Calculated properties

1. FrBaF3 [Pnma, no. 62]: HSE06 net magnetic moment 0.0 μB per atom
2. LaLu2BiO6 [R3]: PBE net magnetic moment 0.0 μB per atom
3. Cd5Au2I10Br2 [C2, no. 5]: PBE formation energy -0.5 eV per atom
4. defect chalcopyrite CdGa2Se4 [I-4]: r²SCANh calculated band gap 2.5 eV [observed: band gap 2.43 eV]